Calculated properties

Compound	Symmetry	Method	Remark	Result	measured
Mn2Ga3	I4/mmm	r2SCAN	-	largest local moment 3.29 μB; saturation magnetisation μ_0M_s 0.00 T; absolute spin polarisation at the Fermi level 0.00 %; E(lowest non-FM order) − E(FM) -35 meV per magnetic atom	-
Zr2Ni17	P63/mmc	r2SCAN	-	largest local moment 0.59 μB; saturation magnetisation μ_0M_s 0.39 T; absolute spin polarisation at the Fermi level 63 %; E(lowest non-FM order) − E(FM) 12 meV per magnetic atom	-
La2NiIrO6	P21/c	r²SCAN+U	-	largest local moment 1.66 μB; saturation magnetisation μ_0M_s 0.094 T; E(lowest non-FM order) − E(FM) -8 meV per magnetic atom	-
Ag2SnF7	C2/c	r²SCAN+rVV10	-	largest local moment 0.48 μB; saturation magnetisation μ_0M_s 0.00 T; E(lowest non-FM order) − E(FM) -69 meV per magnetic atom	-
beta-MnNi	-	r2SCAN	-	largest local moment 3.78 μB; saturation magnetisation μ_0M_s 2.25 T; absolute spin polarisation at the Fermi level 40 %; E(lowest non-FM order) − E(FM) 139 meV per magnetic atom	-
Y3CoO6	Cmc21	HSE06	the magnetic order is undecided	largest local moment 2.85 μB; saturation magnetisation μ_0M_s 0.35 T; E(lowest non-FM order) − E(FM) 1 meV per magnetic atom	-
Na2AgF4	P21/c	r2SCAN	the magnetic order is undecided	largest local moment 0.56 μB; saturation magnetisation μ_0M_s 0.12 T; E(lowest non-FM order) − E(FM) -1 meV per magnetic atom	-
VPd15Sn4	P4/mmm	r2SCAN	-	largest local moment 1.68 μB; saturation magnetisation μ_0M_s 0.00 T; absolute spin polarisation at the Fermi level 0.00 %; E(lowest non-FM order) − E(FM) -19 meV per magnetic atom	-
Mo3Mn3B8	Pmm2	r2SCAN	the magnetic order is undecided	largest local moment 2.48 μB; saturation magnetisation μ_0M_s 0.00 T; absolute spin polarisation at the Fermi level 0.00 %; E(lowest non-FM order) − E(FM) -1 meV per magnetic atom	-
VO2(B)	C2/m	r²SCANh	the magnetic order is undecided	largest local moment 0.86 μB; saturation magnetisation μ_0M_s 0.34 T; E(lowest non-FM order) − E(FM) 0.0 meV per magnetic atom	-
Sr3CaRhO6	R-3c	r2SCAN	-	largest local moment 0.53 μB; saturation magnetisation μ_0M_s 0.07 T; E(lowest non-FM order) − E(FM) 3 meV per magnetic atom	-
Sr2Cu2CoO2Se2	I4/mmm	r2SCAN	-	largest local moment 2.37 μB; saturation magnetisation μ_0M_s 0.00 T; E(lowest non-FM order) − E(FM) -107 meV per magnetic atom	-
SrAg3F6	Cmmm	r2SCAN	-	largest local moment 0.46 μB; saturation magnetisation μ_0M_s 0.00 T; E(lowest non-FM order) − E(FM) -1 meV per magnetic atom	-
LTO La2NiO4	-	r²SCAN+U	-	largest local moment 1.61 μB; saturation magnetisation μ_0M_s 0.00 T; E(lowest non-FM order) − E(FM) -120 meV per magnetic atom	ordered moment 1.7 μB (for Ni, roughly, by neutron diffraction)
Ca5Zn3	I4/mcm	r2SCAN	-	largest local moment 0.19 μB; saturation magnetisation μ_0M_s 0.02 T; absolute spin polarisation at the Fermi level 5 %; E(lowest non-FM order) − E(FM) 10 meV per magnetic atom	-
FeCo3Ge	R3m	r2SCAN	-	largest local moment 2.92 μB; saturation magnetisation μ_0M_s 1.55 T; absolute spin polarisation at the Fermi level 41 %; E(lowest non-FM order) − E(FM) 117 meV per magnetic atom	-